DFT results

Ca2SnPbAsP (space group P4mm), +2% biaxial strain in the (001) plane
functional: GGA-PBEsol
volume: 27 Å³ per atom

PdNi3 (space group I4/mmm)
functional: PET-OMat-S (machine-learned potential)
volume: 12 Å³ per atom

Mn2NiIn3 (space group P4/mmm)
functional: MACE-MPA-0 (machine-learned potential)
volume: 17 Å³ per atom

SrCuGe3 (space group I4mm)
functional: r²SCAN
volume: 20 Å³ per atom

Ba2UZnO6 (space group Fm-3m), +3% biaxial strain in the (001) plane
functional: r²SCAN
volume: 15 Å³ per atom

CsCl-type PdAl, -1% uniaxial strain along [111]
functional: r²SCAN
volume: 14 Å³ per atom

Pd2CuSb (space group Immm)
functional: r²SCAN
volume: 16 Å³ per atom

carbon disulphide (space group Cmce), at 0.5 GPa
functional: r2SCAN+D4
volume: 24 Å³ per atom

Hg4STe3 (space group R3m)
functional: GGA-PBEsol
volume: 32 Å³ per atom

Ga3AlAs3Sb (space group R3m), +2.4% biaxial strain in the (0001) plane
functional: GGA-PBEsol
volume: 25 Å³ per atom

Ba2PdF6 (space group I4/mmm)
functional: r²SCAN
volume: 16 Å³ per atom
observed: Ba2PdF6 (Cmce): volume 18.02 Å³/atom (diffraction)

Hg2Cd3Te5 (space group R3m)
functional: r²SCAN
volume: 35 Å³ per atom